Calculated properties

* Ni7Cd (Fm-3m), constrained to the Ni7Zn lattice: r2SCAN calculated band gap 0.00 eV
* CsGeN (P4/nmm): DD-r2SCANH calculated band gap 4.74 eV
* CaPbTeO6 (P312): DD-PBE0 calculated band gap 4.02 eV
* HfPdAg (I4mm): BLYP calculated band gap 0.00 eV
* YScGaN3 (Imm2): HSE06 calculated band gap 2.01 eV
* SrMnO3 (R-3c): r2SCAN (remark: not the ground state) calculated band gap 0.16 eV; vs observed: SrMnO3 (4H hexagonal perovskite, P63/mmc): band gap = 2.5 eV (film, UV-Vis transmission)
* Rb3TeO3F3 (R3), constrained to the Cs3TeO3F3 lattice: HSE06 calculated band gap 4.24 eV
* Pd3Au2Al (Cmmm): rMS-RPBEl calculated band gap 0.00 eV
* C16H16N2Te4 (P-1): HSE06+D3(BJ) calculated band gap 1.01 eV
* Sr2PdLiAs2 (P-6m2), +1% uniaxial strain along [010]: revTPSS calculated band gap 0.00 eV
* AuCl3 (P2_1/c), at p = 0.5 GPa: GW (G0W0@PBEsol) calculated band gap 2.71 eV
* Ca2MnCrF10 (P-1), at p = 6 GPa: HSE03 calculated band gap 3.70 eV
* KRhGeS4 (Imma): LC-ωPBE calculated band gap 5.57 eV
* Cu7In (Fm-3m): rVV10 calculated band gap 0.00 eV
* Sc2Ru3Co (R-3m), +1% uniaxial strain along [0001]: LDA calculated band gap 0.00 eV
* Zn2HgS2Te (I-4m2): HSE06 calculated band gap 1.41 eV
* Cd3HgSe2Te2 (Amm2): HSE06 calculated band gap 0.85 eV
* Sn3TeSe5 (R3): HSE06+D3(BJ) calculated band gap 0.94 eV
* RuCu3Al4 (P4/mmm): HSE12s calculated band gap 0.00 eV
* BaNiC2O6 (R-3m): PBEsol+SOC (remark: not the ground state) calculated band gap 0.58 eV
* Ti3In (I4/mmm): PBEsol calculated band gap 0.00 eV
* Co3Al3Si (R-3m): HISS calculated band gap 0.00 eV
* Rn (Fm-3m): HSE06+D3 calculated band gap 6.07 eV
* LaSrO2Br (I4mm): HSE06 calculated band gap 4.31 eV
* SiBr4 (I-43m), at 2 GPa: HSE06+D3 calculated band gap 5.18 eV
* Mn2Fe3Pt2Ni3 (P4/mmm): AM05 (remark: doubtful) calculated band gap 0.00 eV
* LaAgO2 (P63/mmc), on the lattice of GdAgO2: PBEsol calculated band gap 3.08 eV
* Nb7Ru (Im-3m): HSE06 calculated band gap 0.00 eV
* HgGaF5 (Immm): PBEsol+U calculated band gap 2.29 eV
* BaCo2H6 (P6/mmm): PBEsol+DMFT calculated band gap 0.00 eV
* RhSnTe (P2_1/c): HSE06 calculated band gap 0.55 eV
* PtSnMoTe6 (P3m1): HSE06 calculated band gap 0.00 eV